Computed values

According to rev-vdW-DF2, Na3HF2 in C2/m (+1.6% uniaxial strain along [100], other dimensions held) (remark: doubtful) has a directionally averaged hole effective mass (harmonic mean) of 3.116 m0.

Measurements on KO4I (I41/a) find a volume of 17.49 Å³/atom (diffraction). At the DFT-PBEsol level, KO4I in I41/a shows an atomic volume of 17.4 Å3/atom.

According to DFT-PBEsol, ordered Mg0.5Zn0.5O in R3m (-2.25% (10-10) biaxial strain) has an atomic volume of 11.6 Å3/atom.

At the DFT-PBE level, eta2-AlCu in C2/m (+1.6% biaxial strain in the (100) plane) shows a longest center-to-vertex distance in the Al coordination polyhedron of 3.107 Å and an ε_zz (z normal to the (100) plane) of -1.034 %.

In the lab, NbN (P-6m2) shows a = 2.95 Å (WC type, Nb-rich limit of homogeneity range). In the lab, NbN (NaCl type, Fm-3m) shows a density of 8.371 g/cm³ (298 K, theoretical, from lattice constants). At the DFT-PBE level, WC-type NbN in P-6m2 shows a crystallographic density D_x of 8.123 g/cm³, a mean nearest-neighbor separation of 2.235 Å, a cell length a of 2.960 Å, a unit-cell edge length c of 2.881 Å and a mean Nb-site bond distance (CN = 6) of 2.235 Å.

At the DFT (r2SCAN) level, SnSi2CGe2 in P3m1 (ε_biax = +2% in the (0001) plane, all other strains zero) shows a strain energy of 11.07 meV/atom and a ⟨σ_∥⟩ (tension positive) of 4.346 GPa.

Experimentally, unstrained TiN (Fm-3m) has a volume of 9.49 Å³/atom (diffraction). At the GFN1-xTB (tight binding) level, TiN (+1.5% (110) biaxial strain) shows an atomic volume of 9.3 Å3/atom.

According to DFT-PBE, Ti4Ru2CN in P-3m1 has an electronic density of states near the Fermi level (within about 0.2 eV) of 0.528 states/eV per atom.